crystal & symmetry & case & functional & remark & result & measured \\
\hline
Al1 Co4 Mn3 & I4/mmm & - & r2SCAN & - & current spin polarization (I$_{maj}$ − I$_{min}$)/(I$_{maj}$ + I$_{min}$) 98 %; lowest intraband plasma frequency over all polarization directions 2.13 eV; free-carrier plasma frequency along the direction where it is highest 2.44 eV; ρλ 23.7 10⁻¹⁶ Ω m²; best-axis resistivity scaling figure of merit ρ$_0$ × λ 21.2 10⁻¹⁶ Ω m²; ρ × λ (worst-case axis) 30.7 10⁻¹⁶ Ω m² & - \\
F8 Ni3 Tl2 & R$\bar{3}$m & - & r²SCAN+U & - & fraction of the Wulff shape covered by the predominant {hkl} family 76 %; flatness of the equilibrium crystal habit 6.56; elongation of the equilibrium morphology 1; ΔE$_f$ (5 nm particle) -2.129 eV atom⁻¹ & - \\
As1 Bi1 Cd1 & C2/m & - & r²SCAN+rVV10 & - & ΔH$_f$ 0.0 eV atom⁻¹ & - \\
Mg7CdV8O16 & P-1 & - & HSE06 & - & ΔH$_f$ -2.5 eV atom⁻¹ & - \\
Rb2Ca2(SO4)3 & P213 & (110) surface & r2SCAN & perhaps lowered by a distortion & surface energy per unit area 0.6 J m-2 & - \\
Ir1 Nb9 Se20 & P$\bar{1}$ & - & r²SCAN+rVV10 & - & shear modulus 26 GPa; E 65 GPa & - \\
Ca1 Fe1 O2 & P$\bar{4}$2$_1$m & - & the RPA on formation and cohesion (on r²SCAN's orbitals) & from ferromagnetic bcc Fe and O2 molecules & random-phase-approximation (RPA) formation energy -2.28 eV atom⁻¹ & - \\
kesterite Cu$_2$ZnGeSe$_4$ & - & - & HSE06+D3 & - & theoretical bandgap energy 1.3 eV & band gap = 1.38 eV (powder, diffuse reflectance) \\
Nb1 W5 & Cmmm & - & revTPSS & - & total magnetic moment per atom 0.0 μB/atom & - \\
Ba1 F5 Mn1 & P2$_1$2$_1$2$_1$ & - & r²SCAN+rVV10 & the magnetic order is undecided & maximum local magnetic moment 3.22 μB; saturation magnetization 0.48 T; lowest energy among non-FM spin configurations, referenced to FM 0.0 meV per magnetic atom & - \\
HfSiTe & P4/nmm & (001) surface & r²SCAN+D4 & - & work function φ 4.8 eV & - \\
Pm15BiSe8O48 & P1 & - & r2SCAN & - & mean atomic volume 13 Å^3/atom & - \\
CoMoSeO6 & P21212 & - & r²SCAN+U+rVV10 & - & exfoliation energy 31.7 meV/Å²; exfoliation energy without dispersion correction 12.15 meV/Å² & - \\
Ge2 La1 Ni3 & Imma & - & r2SCAN & - & mass density 8.11 g/cc; energy above the lowest-energy combination of other phases 121 meV atom⁻¹; atomization energy per atom 4.74 eV atom⁻¹; N(E$_F$) 0.59 per eV per atom & - \\
Ag8 Bi1 Ga7 O16 & C2/m & - & r²SCANh & - & total magnetic moment per atom 0.0 μB/atom & - \\
Al1 Fe3 Ga1 & R$\bar{3}$m & - & r2SCAN & - & maximum local magnetic moment 2.38 μB; saturation magnetization 1.10 T; magnitude of the spin polarization at the Fermi level 22 %; lowest energy among non-FM spin configurations, referenced to FM 8 meV per magnetic atom & - \\